Relaxed structures from a DFT study of Cu on Ge's site in GeO2 (P3121)

They can include metastable forms and reference structures, such as a clean host or a free molecule. Learned potentials proposed many of the starting structures, and made any amorphous part.

A periodic cell (CuGe23O48, charge +4, net moment 1 μB), relaxed in DD-RSH-CAM with forces of up to 0.22 eV/Å left:
72
Lattice="-4.9875 -8.6387 0 -9.9751 0 0 0 0 -11.3487" pbc="T T T"
Ge -11.039 -2.063 -11.287
O -6.552 -0.349 -10.986
O -4.191 -4.494 -10.888
O -1.647 -0.524 -10.784
O -9.308 -4.868 -10.735
O -8.796 -7.573 -10.129
O -6.226 -2.877 -10.029
O -11.164 -3.053 -9.888
Ge -7.544 -8.626 -9.469
Ge -5.236 -4.217 -9.546
Cu -5.344 -0.022 -9.475
Ge -10.245 -4.403 -9.381
O -13.422 -8.32 -9.307
O -6.159 -5.565 -9.052
O -9.106 -0.558 -8.952
O -11.259 -5.718 -8.891
O -3.801 -1.063 -8.82
O -4.297 -3.764 -8.19
O -6.7 -8.065 -8.122
O -9.18 -4.102 -8.061
O -11.518 -8.315 -7.987
Ge -6.078 -6.537 -7.637
Ge -3.73 -2.299 -7.547
Ge -11.186 -6.608 -7.438
O -2.115 -2.494 -7.059
O -9.565 -6.933 -6.984
O -4.497 -6.752 -7.047
Ge -8.71 -3.332 -6.636
O -7.06 -2.976 -6.583
O -7.039 -5.938 -6.334
O -4.662 -1.633 -6.282
O -12.057 -6.003 -6.134
O -9.584 -1.97 -6.13
Ge -8.571 -6.343 -5.725
Ge -1.264 -1.962 -5.668
Ge -3.708 -6.243 -5.616
Ge -6.145 -1.973 -5.504
O -9.159 -4.644 -5.348
O -6.868 -0.473 -5.132
O -1.75 -0.417 -5.145
O -4.272 -4.734 -5.018
O -11.371 -3.128 -4.396
O -13.817 -7.342 -4.314
O -8.651 -7.284 -4.315
O -5.993 -2.841 -4.022
Ge -10.25 -4.304 -3.896
Ge -7.695 -8.624 -3.794
Ge -7.837 -0.003 -3.789
Ge -5.248 -4.326 -3.688
O -10.993 -5.792 -3.57
O -8.814 -1.31 -3.258
O -3.648 -1.346 -3.295
O -6.37 -5.492 -3.174
O -9.272 -3.91 -2.562
O -11.857 -8.159 -2.448
O -6.766 -8.189 -2.424
O -4.141 -3.983 -2.246
Ge -11.136 -6.656 -2.084
Ge -8.684 -2.412 -1.958
Ge -6.255 -6.654 -1.898
Ge -3.553 -2.282 -1.881
O -4.602 -6.658 -1.427
O -7.061 -2.699 -1.449
O -9.652 -6.992 -1.309
O -2.016 -2.641 -1.258
O -12.044 -5.649 -1.004
Ge -3.718 -5.295 -0.947
O -4.566 -1.696 -0.637
O -7.115 -6.116 -0.516
O -9.447 -1.885 -0.518
Ge -6.175 -2.053 -0.175
Ge -8.732 -6.324 -0.036

A periodic cell (CuGe23O48, charge +3, net moment 2 μB), relaxed in DD-RSH-CAM with forces of up to 0.13 eV/Å left:
72
Lattice="-4.9875 -8.6387 0 -9.9751 0 0 0 0 -11.3487" pbc="T T T"
Ge -11.05 -2.057 -11.282
O -9.294 -4.857 -10.76
O -4.088 -4.615 -10.812
O -1.717 -0.537 -10.796
O -6.629 -0.365 -10.849
O -8.789 -7.525 -10.072
O -6.283 -3.018 -10.118
O -11.111 -3.023 -9.858
O -13.806 -7.824 -9.755
Ge -5.247 -4.254 -9.585
Ge -7.573 -8.627 -9.453
Cu -5.439 -0.072 -9.527
Ge -10.207 -4.393 -9.391
O -9.113 -0.227 -9.322
O -6.148 -5.615 -9.052
O -11.23 -5.693 -8.891
O -3.806 -1.077 -8.81
O -4.343 -3.775 -8.199
O -6.698 -8.103 -8.102
O -11.584 -8.245 -7.976
O -9.15 -4.146 -8.05
Ge -6.065 -6.573 -7.637
Ge -3.748 -2.323 -7.563
Ge -11.174 -6.576 -7.436
O -4.487 -6.761 -7.025
O -2.143 -2.548 -7.039
O -9.574 -6.942 -6.935
Ge -8.706 -3.36 -6.628
O -7.058 -2.996 -6.566
O -7.023 -5.972 -6.325
O -4.658 -1.66 -6.275
O -9.602 -2.003 -6.151
O -12.05 -5.94 -6.141
Ge -8.553 -6.363 -5.7
Ge -1.277 -2.001 -5.669
Ge -3.689 -6.225 -5.612
Ge -6.138 -1.995 -5.495
O -9.134 -4.657 -5.328
O -6.865 -0.493 -5.143
O -1.77 -0.462 -5.135
O -4.266 -4.731 -4.99
O -11.352 -3.148 -4.377
O -13.784 -7.336 -4.32
O -8.625 -7.308 -4.29
O -5.991 -2.855 -4.009
Ge -10.221 -4.308 -3.862
Ge -7.818 -0.004 -3.793
Ge -2.704 -0.028 -3.764
Ge -5.244 -4.335 -3.654
O -10.95 -5.803 -3.547
O -8.819 -1.289 -3.262
O -6.368 -5.52 -3.181
O -3.64 -1.379 -3.24
O -9.218 -3.886 -2.562
O -11.804 -8.18 -2.478
O -6.737 -8.216 -2.416
O -4.146 -4.016 -2.214
Ge -11.092 -6.692 -2.063
Ge -6.242 -6.673 -1.893
Ge -8.648 -2.377 -1.944
Ge -3.583 -2.301 -1.805
O -4.579 -6.674 -1.459
O -7.03 -2.598 -1.443
O -9.572 -6.972 -1.339
O -2.027 -2.689 -1.231
O -12.012 -5.676 -1.011
Ge -3.689 -5.33 -0.93
O -7.079 -6.136 -0.501
O -9.478 -1.86 -0.54
O -4.556 -1.766 -0.545
Ge -6.247 -1.891 -0.094
Ge -8.702 -6.333 -0.014

A periodic cell (CuGe23O48, charge +2, net moment 1 μB), relaxed in DD-RSH-CAM with forces of up to 0.37 eV/Å left:
72
Lattice="-4.9875 -8.6387 0 -9.9751 0 0 0 0 -11.3487" pbc="T T T"
Ge -8.672 -6.289 -11.341
Ge -11.067 -2.058 -11.263
O -6.757 -0.355 -11.194
O -4.119 -4.556 -10.855
O -9.292 -4.809 -10.763
O -1.706 -0.531 -10.771
O -6.212 -2.887 -10.09
O -8.734 -7.405 -10.044
O -11.165 -3.078 -9.882
Ge -5.22 -4.184 -9.571
Cu -11.797 -8.556 -9.493
Ge -7.675 -8.619 -9.468
Ge -10.22 -4.418 -9.374
O -9.008 -0.032 -9.382
O -6.134 -5.554 -9.08
O -11.192 -5.729 -8.853
O -3.741 -1.198 -8.89
O -9.374 -0.994 -8.844
O -6.701 -8.068 -8.159
O -4.309 -3.791 -8.171
O -9.134 -4.034 -8.08
O -11.74 -8.224 -7.765
Ge -6.062 -6.549 -7.682
Ge -3.688 -2.311 -7.593
Ge -11.136 -6.703 -7.41
O -4.473 -6.738 -7.083
O -9.477 -6.855 -6.956
O -2.088 -2.57 -7.024
Ge -8.676 -3.327 -6.626
O -7.031 -2.94 -6.611
O -6.961 -5.919 -6.333
O -4.561 -1.691 -6.249
O -11.976 -5.906 -6.138
O -9.563 -1.983 -6.084
Ge -8.493 -6.312 -5.71
Ge -3.62 -6.232 -5.684
Ge -1.256 -1.988 -5.658
Ge -6.082 -1.962 -5.541
O -9.084 -4.608 -5.315
O -6.806 -0.494 -5.095
O -1.73 -0.431 -5.149
O -4.205 -4.742 -5.037
O -13.764 -7.346 -4.385
O -8.568 -7.253 -4.293
O -11.329 -3.11 -4.342
O -5.955 -2.864 -4.064
Ge -10.186 -4.272 -3.858
Ge -12.783 -8.623 -3.793
Ge -7.655 -8.626 -3.786
Ge -5.203 -4.341 -3.728
O -10.92 -5.758 -3.527
O -3.603 -1.35 -3.292
O -6.32 -5.526 -3.241
O -8.794 -1.239 -3.185
O -9.186 -3.856 -2.556
O -11.77 -8.127 -2.505
O -6.725 -8.189 -2.416
O -4.107 -4.005 -2.268
Ge -11.061 -6.655 -2.05
Ge -6.235 -6.634 -1.911
Ge -8.613 -2.365 -1.898
Ge -3.525 -2.296 -1.876
O -4.573 -6.644 -1.46
O -6.991 -2.678 -1.447
O -9.544 -6.919 -1.332
O -1.981 -2.672 -1.274
O -12.014 -5.671 -0.989
Ge -3.685 -5.287 -0.956
O -7.075 -6.027 -0.562
O -4.495 -1.749 -0.62
O -9.468 -1.885 -0.491
Ge -6.157 -1.888 -0.166

A periodic cell (CuGe23O48, charge +1, net moment 2 μB), relaxed in DD-RSH-CAM with forces of up to 0.43 eV/Å left:
72
Lattice="-4.9875 -8.6387 0 -9.9751 0 0 0 0 -11.3487" pbc="T T T"
Ge -8.711 -6.3 -11.334
Ge -11.112 -2.061 -11.261
O -6.785 -0.327 -11.101
O -4.245 -4.54 -10.884
O -9.314 -4.812 -10.762
O -1.715 -0.525 -10.767
O -8.696 -7.384 -10.01
O -6.251 -2.855 -10.046
O -11.295 -3.157 -9.948
Ge -5.25 -4.149 -9.533
Cu -11.826 -8.566 -9.372
Ge -7.627 -8.59 -9.437
Ge -10.271 -4.42 -9.39
O -8.834 -0.296 -9.206
O -6.156 -5.503 -8.995
O -9.177 -1.482 -8.87
O -11.17 -5.762 -8.827
O -3.682 -1.174 -8.848
O -6.62 -8.06 -8.152
O -4.261 -3.765 -8.186
O -9.231 -3.945 -8.088
O -11.556 -8.245 -7.652
Ge -6.014 -6.544 -7.623
Ge -3.61 -2.308 -7.571
Ge -8.635 -2.487 -7.452
Ge -10.999 -6.689 -7.356
O -4.385 -6.722 -7.114
O -9.328 -6.746 -6.974
O -6.994 -2.572 -7.007
O -2.01 -2.601 -7.023
O -6.827 -5.974 -6.211
O -4.49 -1.727 -6.212
O -11.898 -5.932 -6.094
O -9.487 -1.819 -6.14
Ge -13.523 -6.27 -5.681
Ge -11.123 -2.031 -5.656
Ge -6.095 -1.922 -5.669
Ge -8.43 -6.202 -5.638
O -9.018 -4.686 -5.084
O -1.715 -0.502 -5.144
O -4.144 -4.79 -5.012
O -6.749 -0.491 -5.035
O -13.763 -7.41 -4.415
O -8.597 -7.328 -4.339
O -11.214 -3.117 -4.335
O -6.088 -2.981 -4.287
Ge -10.14 -4.354 -3.824
Ge -5.249 -4.366 -3.804
Ge -7.806 -0.034 -3.769
Ge -2.704 -0.043 -3.834
O -11.067 -5.73 -3.418
O -6.362 -5.538 -3.274
O -3.667 -1.382 -3.307
O -8.81 -1.295 -3.185
O -6.773 -8.218 -2.448
O -11.856 -8.147 -2.435
O -9.287 -3.906 -2.407
O -4.189 -3.999 -2.291
Ge -11.156 -6.663 -1.982
Ge -6.296 -6.659 -1.958
Ge -8.664 -2.403 -1.873
Ge -3.592 -2.3 -1.877
O -4.638 -6.654 -1.492
O -7.025 -2.644 -1.419
O -9.639 -6.958 -1.268
O -2.048 -2.658 -1.27
Ge -3.781 -5.288 -0.967
O -12.119 -5.703 -0.9
O -7.136 -6.041 -0.612
O -4.55 -1.726 -0.622
O -9.513 -1.877 -0.476
Ge -6.204 -1.852 -0.129

A periodic cell (CuGe23O48, net moment 3 μB), relaxed in DD-RSH-CAM with forces of up to 0.32 eV/Å left:
72
Lattice="-4.9875 -8.6387 0 -9.9751 0 0 0 0 -11.3487" pbc="T T T"
Ge -3.66 -6.244 -11.339
Ge -11.068 -1.991 -11.321
O -6.649 -0.456 -10.946
O -9.213 -4.792 -10.767
O -4.272 -4.711 -10.841
O -1.717 -0.486 -10.799
O -8.696 -7.393 -10.041
O -13.795 -7.276 -10
O -11.186 -3.073 -9.998
O -6.187 -3.006 -10.016
Ge -5.199 -4.311 -9.451
Ge -2.687 -0.005 -9.464
Cu -12.836 -8.596 -9.374
Ge -10.193 -4.351 -9.421
O -11.198 -5.638 -8.905
O -6.224 -5.563 -8.902
O -8.806 -1.332 -8.864
O -3.696 -1.277 -8.914
O -11.717 -8.235 -8.054
O -6.724 -8.156 -8.124
O -9.24 -3.903 -8.065
O -4.23 -3.84 -8.119
Ge -11.131 -6.711 -7.556
Ge -6.121 -6.651 -7.572
Ge -3.627 -2.335 -7.562
Ge -8.647 -2.377 -7.531
O -9.51 -6.906 -7.017
O -4.521 -6.884 -7.013
O -7.03 -2.602 -6.994
O -2.027 -2.57 -7
O -7.019 -6.052 -6.233
O -11.992 -6.046 -6.219
O -9.497 -1.791 -6.153
O -4.529 -1.724 -6.235
Ge -13.598 -6.282 -5.679
Ge -8.626 -6.283 -5.686
Ge -6.135 -1.956 -5.682
Ge -1.144 -1.974 -5.652
O -9.239 -4.784 -5.122
O -4.229 -4.773 -5.134
O -6.723 -0.455 -5.101
O -1.726 -0.451 -5.126
O -13.697 -7.351 -4.335
O -8.7 -7.35 -4.337
O -11.231 -3.047 -4.31
O -6.191 -3.018 -4.328
Ge -12.701 -8.627 -3.78
Ge -7.685 -8.615 -3.794
Ge -10.218 -4.328 -3.79
Ge -5.198 -4.306 -3.798
O -11.215 -5.605 -3.235
O -6.213 -5.568 -3.24
O -8.714 -1.269 -3.228
O -3.665 -1.281 -3.245
O -4.206 -3.859 -2.462
O -11.754 -8.17 -2.415
O -6.724 -8.152 -2.448
O -9.239 -3.872 -2.449
Ge -11.138 -6.659 -1.882
Ge -6.123 -6.643 -1.903
Ge -8.638 -2.367 -1.914
Ge -3.541 -2.374 -1.933
O -4.514 -6.846 -1.362
O -7.011 -2.596 -1.393
O -9.531 -6.891 -1.334
O -1.953 -2.595 -1.341
O -7.025 -6.039 -0.57
O -4.451 -1.774 -0.593
O -12.02 -6.039 -0.545
O -9.459 -1.759 -0.534
Ge -6.04 -2.087 -0.091
Ge -8.623 -6.288 -0.005

A periodic cell (CuGe23O48, charge -1, net moment 2 μB), relaxed in DD-RSH-CAM with forces of up to 0.12 eV/Å left:
72
Lattice="-4.9875 -8.6387 0 -9.9751 0 0 0 0 -11.3487" pbc="T T T"
Ge -11.11 -2.035 -11.308
Ge -6.167 -1.837 -11.328
O -4.272 -4.657 -10.886
O -6.793 -0.337 -10.875
O -9.2 -4.795 -10.764
O -1.712 -0.512 -10.772
O -8.669 -7.374 -10.027
O -13.728 -7.173 -9.994
O -11.202 -3.125 -9.984
O -6.193 -2.934 -9.992
Cu -12.844 -8.634 -9.455
Ge -7.67 -8.638 -9.457
Ge -5.204 -4.239 -9.505
Ge -10.193 -4.398 -9.41
O -11.178 -5.706 -8.923
O -6.211 -5.513 -8.931
O -8.73 -1.464 -8.925
O -3.68 -1.264 -8.887
O -4.211 -3.843 -8.152
O -6.697 -8.125 -8.144
O -11.779 -8.298 -8.034
O -9.26 -3.978 -8.032
Ge -11.149 -6.799 -7.582
Ge -6.118 -6.603 -7.608
Ge -8.618 -2.442 -7.566
Ge -3.624 -2.349 -7.561
O -9.526 -6.962 -7.007
O -4.537 -6.858 -7.01
O -7.024 -2.693 -6.965
O -2.026 -2.583 -6.993
O -7.034 -6.037 -6.269
O -11.994 -6.072 -6.249
O -9.479 -1.815 -6.196
O -4.53 -1.752 -6.231
Ge -13.591 -6.281 -5.684
Ge -8.63 -6.305 -5.708
Ge -11.088 -1.994 -5.661
Ge -6.142 -1.978 -5.688
O -9.211 -4.802 -5.125
O -4.207 -4.773 -5.113
O -6.729 -0.474 -5.116
O -1.713 -0.484 -5.114
O -8.667 -7.367 -4.351
O -13.69 -7.366 -4.35
O -11.186 -3.062 -4.317
O -6.185 -3.02 -4.316
Ge -10.174 -4.338 -3.785
Ge -5.188 -4.301 -3.781
Ge -7.702 0 -3.784
Ge -2.688 -0.002 -3.784
O -11.171 -5.619 -3.252
O -6.201 -5.579 -3.253
O -8.701 -1.274 -3.22
O -3.678 -1.276 -3.218
O -6.703 -8.156 -2.453
O -9.195 -3.866 -2.452
O -11.721 -8.164 -2.449
O -4.23 -3.837 -2.438
Ge -11.13 -6.66 -1.879
Ge -6.104 -6.645 -1.908
Ge -8.606 -2.356 -1.883
Ge -3.649 -2.333 -1.857
O -4.494 -6.823 -1.373
O -9.519 -6.888 -1.335
O -7.01 -2.563 -1.314
O -2.053 -2.606 -1.295
O -7.015 -6.057 -0.575
O -12.014 -5.947 -0.601
O -9.531 -1.781 -0.559
O -4.545 -1.671 -0.561
Ge -8.614 -6.29 -0.006
Ge -3.634 -6.195 -0.004

A periodic cell (CuGe23O48, charge -2, net moment 1 μB), relaxed in DD-RSH-CAM with forces of up to 0.13 eV/Å left:
72
Lattice="-4.9875 -8.6387 0 -9.9751 0 0 0 0 -11.3487" pbc="T T T"
Ge -3.687 -6.287 -11.315
Ge -11.042 -2.096 -11.276
O -4.249 -4.703 -10.857
O -6.584 -0.257 -10.948
O -1.656 -0.566 -10.785
O -9.238 -4.857 -10.738
O -13.98 -7.364 -10.1
O -6.194 -2.936 -10.073
O -8.571 -7.401 -10.042
O -11.244 -3.214 -9.989
Ge -5.226 -4.234 -9.531
Cu -7.782 -0.056 -9.458
Ge -2.592 -0.024 -9.46
Ge -10.229 -4.468 -9.375
O -11.192 -5.783 -8.864
O -6.243 -5.49 -8.927
O -3.596 -1.29 -8.906
O -9.044 -1.329 -8.81
O -4.269 -3.817 -8.151
O -6.689 -8.116 -8.106
O -9.285 -3.983 -8.028
O -11.608 -8.449 -7.917
Ge -6.087 -6.589 -7.618
Ge -8.726 -2.394 -7.581
Ge -3.642 -2.341 -7.56
Ge -11.096 -6.914 -7.535
O -9.441 -6.914 -7.01
O -4.496 -6.807 -7.039
O -7.098 -2.657 -7.025
O -2.078 -2.632 -6.917
O -4.575 -1.693 -6.276
O -11.934 -6.143 -6.2
O -6.974 -6.022 -6.245
O -9.498 -1.93 -6.084
Ge -6.202 -1.925 -5.775
Ge -13.555 -6.282 -5.693
Ge -8.579 -6.27 -5.695
Ge -11.119 -2.045 -5.599
O -9.215 -4.801 -5.086
O -4.15 -4.758 -5.135
O -6.787 -0.466 -5.1
O -1.705 -0.504 -5.094
O -13.739 -7.363 -4.359
O -8.643 -7.351 -4.35
O -6.171 -2.997 -4.412
O -11.225 -3.101 -4.243
Ge -12.742 -8.631 -3.769
Ge -7.655 -8.619 -3.775
Ge -5.171 -4.257 -3.845
Ge -10.165 -4.353 -3.729
O -6.213 -5.511 -3.302
O -11.157 -5.618 -3.157
O -8.752 -1.251 -3.163
O -3.63 -1.267 -3.198
O -11.741 -8.164 -2.462
O -6.681 -8.101 -2.466
O -9.117 -3.875 -2.453
O -4.194 -3.825 -2.503
Ge -6.093 -6.573 -1.953
Ge -8.541 -2.366 -1.861
Ge -3.549 -2.369 -1.874
Ge -11.15 -6.698 -1.806
O -4.476 -6.725 -1.466
O -6.91 -2.506 -1.385
O -9.518 -6.931 -1.319
O -1.944 -2.626 -1.324
O -7.028 -5.997 -0.628
O -12.039 -6.006 -0.528
O -9.439 -1.896 -0.483
O -4.415 -1.756 -0.546
Ge -8.597 -6.314 -0.009
Ge -6.07 -1.779 -0.026

A periodic cell (CuGe23O48, charge -3), relaxed in DD-RSH-CAM with forces of up to 0.15 eV/Å left:
72
Lattice="-4.9875 -8.6387 0 -9.9751 0 0 0 0 -11.3487" pbc="T T T"
Ge -3.735 -6.231 -11.228
Ge -11.011 -2.139 -11.234
O -6.58 -0.145 -11.147
O -4.3 -4.59 -10.939
O -1.631 -0.594 -10.787
O -9.245 -4.875 -10.706
O -6.206 -2.827 -10.074
O -8.539 -7.417 -10.047
O -11.275 -3.291 -9.989
O -4.137 -7.099 -9.887
Ge -5.246 -4.154 -9.578
Cu -7.867 -0.089 -9.533
Ge -2.535 -0.016 -9.46
Ge -10.239 -4.512 -9.331
O -9.186 -1.544 -8.985
O -6.283 -5.379 -8.929
O -3.55 -1.26 -8.884
O -11.202 -5.839 -8.849
O -4.268 -3.788 -8.193
O -6.639 -8.068 -8.124
O -9.298 -4.071 -7.969
O -11.631 -8.519 -7.773
Ge -6.046 -6.526 -7.672
Ge -8.748 -2.428 -7.664
Ge -3.638 -2.334 -7.562
Ge -11.116 -6.974 -7.518
O -7.12 -2.657 -7.075
O -9.437 -6.925 -7.022
O -4.485 -6.766 -7.033
O -2.085 -2.652 -6.903
O -6.958 -6.005 -6.281
O -4.582 -1.702 -6.28
O -11.916 -6.123 -6.179
O -9.482 -1.936 -6.138
Ge -6.232 -1.901 -5.835
Ge -13.538 -6.267 -5.69
Ge -8.558 -6.281 -5.727
Ge -11.084 -2.08 -5.61
O -9.206 -4.845 -5.05
O -4.147 -4.745 -5.136
O -6.799 -0.477 -5.082
O -1.659 -0.54 -5.085
O -6.185 -2.994 -4.468
O -13.755 -7.361 -4.364
O -8.595 -7.373 -4.382
O -11.199 -3.141 -4.255
Ge -5.178 -4.23 -3.861
Ge -7.617 -8.633 -3.78
Ge -7.783 -0.001 -3.775
Ge -10.173 -4.409 -3.702
O -6.191 -5.498 -3.289
O -8.772 -1.266 -3.169
O -3.59 -1.272 -3.182
O -11.174 -5.644 -3.088
O -11.757 -8.173 -2.486
O -6.65 -8.091 -2.474
O -4.182 -3.806 -2.53
O -9.114 -3.897 -2.447
Ge -6.078 -6.562 -1.938
Ge -8.533 -2.385 -1.869
Ge -3.528 -2.375 -1.85
Ge -11.201 -6.746 -1.73
O -4.484 -6.74 -1.395
O -6.903 -2.528 -1.4
O -9.546 -6.936 -1.299
O -1.925 -2.643 -1.297
O -7.054 -5.991 -0.644
O -12.088 -6.002 -0.483
O -9.435 -1.918 -0.498
O -4.408 -1.756 -0.542
Ge -6.087 -1.7 -0.06
Ge -8.612 -6.321 -0.001

A periodic cell (CuGe23O48, charge -3, net moment 2 μB), relaxed in DD-RSH-CAM with forces of up to 0.13 eV/Å left:
72
Lattice="-4.9875 -8.6387 0 -9.9751 0 0 0 0 -11.3487" pbc="T T T"
Ge -3.726 -6.263 -11.329
Ge -11.073 -2.065 -11.288
O -6.613 -0.213 -10.968
O -4.299 -4.676 -10.889
O -1.699 -0.535 -10.798
O -9.246 -4.822 -10.744
O -14.016 -7.323 -10.095
O -6.209 -2.885 -10.052
O -8.61 -7.37 -10.021
O -11.256 -3.175 -9.985
Cu -12.775 -8.621 -9.452
Ge -7.607 -8.636 -9.457
Ge -5.248 -4.204 -9.539
Ge -10.234 -4.427 -9.377
O -11.193 -5.744 -8.857
O -6.268 -5.458 -8.928
O -3.618 -1.264 -8.889
O -9.014 -1.307 -8.822
O -4.255 -3.814 -8.174
O -6.679 -8.1 -8.121
O -9.281 -3.954 -8.032
O -11.591 -8.415 -7.949
Ge -6.075 -6.571 -7.631
Ge -8.704 -2.369 -7.59
Ge -3.628 -2.344 -7.56
Ge -11.078 -6.886 -7.537
O -4.473 -6.785 -7.069
O -9.421 -6.902 -7.019
O -7.077 -2.652 -7.034
O -2.049 -2.637 -6.946
O -4.551 -1.719 -6.252
O -11.915 -6.134 -6.191
O -6.951 -6.019 -6.239
O -9.481 -1.895 -6.096
Ge -6.188 -1.938 -5.762
Ge -13.547 -6.273 -5.7
Ge -8.561 -6.269 -5.691
Ge -11.103 -2.046 -5.612
O -9.205 -4.801 -5.081
O -4.154 -4.751 -5.136
O -6.771 -0.463 -5.111
O -1.719 -0.512 -5.107
O -13.749 -7.369 -4.377
O -8.656 -7.361 -4.354
O -6.198 -3.012 -4.4
O -11.22 -3.106 -4.258
Ge -5.191 -4.278 -3.839
Ge -7.763 -0.002 -3.785
Ge -2.691 -0.006 -3.783
Ge -10.175 -4.369 -3.727
O -6.238 -5.543 -3.316
O -11.184 -5.632 -3.166
O -8.762 -1.275 -3.197
O -3.671 -1.29 -3.217
O -11.765 -8.179 -2.456
O -6.71 -8.137 -2.458
O -4.23 -3.845 -2.48
O -9.143 -3.89 -2.43
Ge -6.123 -6.599 -1.958
Ge -8.566 -2.365 -1.868
Ge -3.588 -2.374 -1.872
Ge -11.181 -6.704 -1.801
O -4.499 -6.744 -1.473
O -6.937 -2.502 -1.368
O -9.545 -6.923 -1.31
O -1.979 -2.627 -1.322
O -7.041 -6.006 -0.622
O -12.071 -5.987 -0.53
O -9.473 -1.851 -0.504
O -4.444 -1.729 -0.547
Ge -8.62 -6.295 -0.005
Ge -6.102 -1.743 -0.025

A periodic cell (CuGe23O48, charge +1), relaxed in DD-RSH-CAM with forces of up to 0.20 eV/Å left:
72
Lattice="-4.9875 -8.6387 0 -9.9751 0 0 0 0 -11.3487" pbc="T T T"
Ge -8.726 -6.28 -11.332
Ge -11.107 -2.014 -11.264
O -6.823 -0.364 -11.047
O -4.229 -4.535 -10.871
O -9.318 -4.786 -10.761
O -1.739 -0.486 -10.783
O -8.72 -7.365 -10.005
O -6.263 -2.9 -10.034
O -11.253 -3.082 -9.927
Ge -5.243 -4.178 -9.516
Cu -11.904 -8.625 -9.368
Ge -7.653 -8.581 -9.439
Ge -10.26 -4.374 -9.383
O -6.143 -5.537 -8.991
O -8.813 -1.569 -9.009
O -8.596 -0.253 -9.012
O -3.704 -1.178 -8.864
O -11.196 -5.706 -8.843
O -4.266 -3.768 -8.171
O -6.64 -8.079 -8.147
O -9.247 -3.948 -8.053
O -11.512 -8.246 -7.747
Ge -6.021 -6.571 -7.612
Ge -3.617 -2.301 -7.573
Ge -8.622 -2.464 -7.482
Ge -11.004 -6.662 -7.408
O -4.396 -6.721 -7.091
O -9.346 -6.768 -6.993
O -6.999 -2.615 -6.959
O -2.012 -2.582 -7.041
O -6.851 -6 -6.211
O -9.494 -1.753 -6.198
O -4.49 -1.728 -6.206
O -11.901 -5.978 -6.112
Ge -13.527 -6.271 -5.669
Ge -11.112 -2.001 -5.684
Ge -6.091 -1.945 -5.65
Ge -8.457 -6.222 -5.646
O -9.038 -4.705 -5.092
O -6.733 -0.489 -5.051
O -1.731 -0.488 -5.149
O -4.123 -4.784 -4.992
O -13.751 -7.405 -4.396
O -11.2 -3.092 -4.364
O -8.633 -7.344 -4.341
O -6.074 -2.981 -4.252
Ge -5.243 -4.38 -3.79
Ge -10.158 -4.349 -3.84
Ge -2.724 -0.051 -3.834
Ge -7.786 -0.036 -3.779
O -11.104 -5.713 -3.426
O -6.356 -5.561 -3.282
O -3.675 -1.398 -3.3
O -8.788 -1.312 -3.227
O -11.843 -8.156 -2.433
O -6.798 -8.225 -2.443
O -9.311 -3.905 -2.415
O -4.201 -4.004 -2.265
Ge -11.168 -6.654 -1.992
Ge -6.306 -6.671 -1.95
Ge -8.682 -2.4 -1.897
Ge -3.61 -2.295 -1.855
O -4.654 -6.668 -1.471
O -7.053 -2.655 -1.411
O -9.651 -6.938 -1.27
O -2.067 -2.645 -1.244
Ge -3.792 -5.298 -0.955
O -12.13 -5.715 -0.896
O -7.151 -6.032 -0.615
O -4.596 -1.72 -0.617
O -9.533 -1.809 -0.533
Ge -6.237 -1.899 -0.104

A periodic cell (CuGe23O48, charge +1), relaxed in DD-RSH-CAM with forces of up to 0.29 eV/Å left:
72
Lattice="-4.9875 -8.6387 0 -9.9751 0 0 0 0 -11.3487" pbc="T T T"
Ge -8.714 -6.291 -11.347
Ge -11.096 -2.025 -11.265
O -6.804 -0.307 -11.171
O -4.224 -4.56 -10.868
O -9.315 -4.801 -10.773
O -1.714 -0.496 -10.766
O -6.247 -2.854 -10.067
O -8.723 -7.376 -10.022
O -11.219 -3.084 -9.914
Cu -11.857 -8.48 -9.465
Ge -5.26 -4.149 -9.542
Ge -7.647 -8.575 -9.44
Ge -10.268 -4.419 -9.396
O -6.188 -5.487 -8.998
O -11.192 -5.763 -8.869
O -8.76 -1.598 -8.914
O -3.69 -1.172 -8.862
O -8.784 -0.32 -8.727
O -6.637 -8.04 -8.159
O -4.272 -3.76 -8.197
O -9.263 -4.035 -8.04
O -11.51 -8.245 -7.748
Ge -6.038 -6.523 -7.623
Ge -3.629 -2.302 -7.582
Ge -10.996 -6.688 -7.393
Ge -8.661 -2.583 -7.4
O -4.404 -6.664 -7.125
O -9.335 -6.75 -6.979
O -2.03 -2.591 -7.032
O -7.028 -2.69 -6.919
O -6.848 -5.975 -6.2
O -9.525 -1.812 -6.158
O -4.509 -1.743 -6.216
O -11.9 -5.951 -6.123
Ge -13.528 -6.252 -5.694
Ge -6.104 -1.962 -5.652
Ge -1.181 -2.019 -5.66
Ge -8.454 -6.196 -5.636
O -9.04 -4.673 -5.09
O -6.749 -0.501 -5.075
O -1.748 -0.49 -5.149
O -4.125 -4.775 -5
O -13.761 -7.406 -4.438
O -8.622 -7.316 -4.327
O -11.244 -3.107 -4.338
O -6.076 -2.98 -4.241
Ge -5.233 -4.373 -3.787
Ge -10.161 -4.337 -3.828
Ge -7.798 -0.031 -3.808
Ge -2.726 -0.034 -3.828
O -11.086 -5.716 -3.426
O -6.344 -5.552 -3.27
O -3.667 -1.389 -3.298
O -8.795 -1.301 -3.229
O -11.838 -8.152 -2.478
O -6.786 -8.222 -2.445
O -9.313 -3.887 -2.408
O -4.18 -4.009 -2.274
Ge -11.154 -6.67 -2.002
Ge -6.293 -6.668 -1.952
Ge -8.667 -2.385 -1.895
Ge -3.588 -2.308 -1.867
O -4.637 -6.669 -1.477
O -7.038 -2.654 -1.426
O -9.63 -6.947 -1.292
O -2.048 -2.659 -1.245
Ge -3.773 -5.305 -0.955
O -12.113 -5.731 -0.897
O -7.131 -6.041 -0.608
O -4.561 -1.734 -0.622
O -9.518 -1.806 -0.521
Ge -6.22 -1.847 -0.142
